CdMgGa4O8 (cadmium magnesium gallium oxide) [F-43m, cubic], biaxially strained by -2% in the (001) plane by GFN1-xTB (tight binding) → cell volume per atom 11 Å³/atom
wurtzite GaN by WC → cell volume per atom 12 Å³/atom; vs experiment: volume = 11.52 Å³/atom (diffraction)
Sr6Ru2ZnO12 (strontium ruthenium zinc oxide) [C2/m, monoclinic] by PET-OMat-S+D3(BJ) (machine-learned potential) → cell volume per atom 14 Å³/atom
intermetallic Ni3CuAl4 [R-3m, rhombohedral], biaxially strained by +2% in the (0001) plane by EAM (force field) → cell volume per atom 14 Å³/atom
Ga4PN3 [P-43m, cubic] by r2SCAN+SOC → cell volume per atom 13 Å³/atom
Zr2VN3 (zirconium vanadium nitride) [C2/m, monoclinic], biaxially strained by +2% in the (001) plane by DFT-PBEsol → cell volume per atom 11 Å³/atom
WMoSe2Te2 [P-6m2, hexagonal], biaxially strained by +2.4% in the (0001) plane by DFT (LDA) → cell volume per atom 23 Å³/atom
ZrWTi2C4 [R-3m], -1.5% biaxial strain in the (0001) plane by MACE-MPA-0 (machine-learned potential) → cell volume per atom 11 Å³/atom
intermetallic W3Mn3Pt2 [P-6m2, hexagonal] by PET-OMat-S (machine-learned potential) → cell volume per atom 14 Å³/atom
Na5MnSO2 [P4/mmm, tetragonal] by DFT-PBE → cell volume per atom 20 Å³/atom
ordered Sn0.5Si0.5O2 [P21, monoclinic], biaxially strained by -0.5% in the (010) plane by DFT-PBEsol → cell volume per atom 15 Å³/atom
Ta2Zr3C5 [P-6m2] by SevenNet-l3i5 (machine-learned potential) → cell volume per atom 13 Å³/atom
WO3 [Pm-3m], +1.6% uniaxial strain along [001] by SevenNet-l3i5 (machine-learned potential) → cell volume per atom 15 Å³/atom; vs experiment: unstrained WO3 (P21/c): volume = 13.22 Å³/atom (diffraction)
ordered CdSe0.5Te0.5 [P4/mmm, tetragonal], under 1.5 GPa pressure by DFT-r2SCAN → cell volume per atom 25 Å³/atom
HgSnSiO [R3m, rhombohedral] by DFT-PBE → cell volume per atom 24 Å³/atom
GeSi2 [C2/m, monoclinic], uniaxial strain ε = +2.4% along [100] by MACE-MPA-0 (machine-learned potential) → cell volume per atom 22 Å³/atom